## SrLi2GeS2Se2 (C2, No. 5)
HSE results
calculated minimum direct band gap: 2.618 eV
directionally averaged hole effective mass (harmonic mean): 0.729 m_e

## LaCu2GaGe (I4mm)
HSE results
calculated band gap Eg: 0.00 eV

## ordered Na0.5Li0.5AlO2 (R-3m, No. 166), 1/1 superlattice
GGA-PBEsol results
volume: 8.8 Å³ per atom

## Zr5Al (Cmmm, No. 65)
GGA-PBEsol results
remark: without LO-TO splitting
highest phonon wavenumber at q = 0 (without LO–TO splitting): 252 1/cm

## Mg2PN3 (Cmc21), -0.5% uniaxial strain along [001]
GGA-PBEsol results
volume: 10.8 Å³ per atom
experimental value: unstrained Mg2PN3 (Cmc21): volume = 10.87 Å³/atom (diffraction)

## In2Ga3AlN6 (P3m1, No. 156)
GGA-PBEsol results
volume: 12.5 Å³ per atom

## SbPO4 (antimony(III) phosphate) (Cmcm, No. 63)
r²SCAN results
wavenumber of the lowest-lying optical phonon at the Brillouin zone centre (negative if imaginary): -31.59 1/cm
mean electronic dielectric constant ε∞: 3.665
long-wavelength refractive index n∞ averaged over polarisation directions: 1.915

## ordered SrAgP0.5As0.5 (P-6m2, No. 187)
GGA-PBEsol results
wavenumber of the lowest-lying optical phonon at the Brillouin zone centre (negative if imaginary): 61.41 1/cm

## Cu5Sn (C2, No. 5)
AM05 results
remark: doubtful: it includes the strain energy of another functional's geometry
formation energy: 0.00 eV atom⁻¹

## Zr3O (R-3c, No. 167)
HSE results
remark: without LO-TO splitting
highest phonon wavenumber at q = 0 (without LO–TO splitting): 446 1/cm

## HfTa2N (P4/nmm, No. 129)
HSE results
wavenumber of the lowest-lying optical phonon at the Brillouin zone centre (negative if imaginary): 75.70 1/cm

## CaLa2Ru (P4/mmm)
PET-OMat-S (machine-learned potential) results
wavenumber of the lowest-lying optical phonon at the Brillouin zone centre (negative if imaginary): 43.99 1/cm

## Ta4AlW5 (P4/mmm, No. 123), +1% biaxial strain parallel to (001)
OFR2 results
calculated band gap Eg: 0.00 eV

## AlB2-type titanium diboride, -2.25% strain applied along the [11-20] axis
CHGNet 0.3.0 (machine-learned potential) results
volume: 8.5 Å³ per atom
experimental value: unstrained TiB2 (P6/mmm): volume = 8.55 Å³/atom (diffraction)

## ordered Cd0.5Zn0.5Se0.5Te0.5 (P3m1, No. 156)
HSE results
calculated minimum direct band gap: 0.968 eV

## SrNbNO2 (P4mm, No. 99), [100]–[001] shear strain: +4.5%
r²SCAN results
wavenumber of the lowest-lying optical phonon at the Brillouin zone centre (negative if imaginary): 136.7 1/cm
mean electronic dielectric constant ε∞: 4.940
long-wavelength refractive index n∞ averaged over polarisation directions: 2.223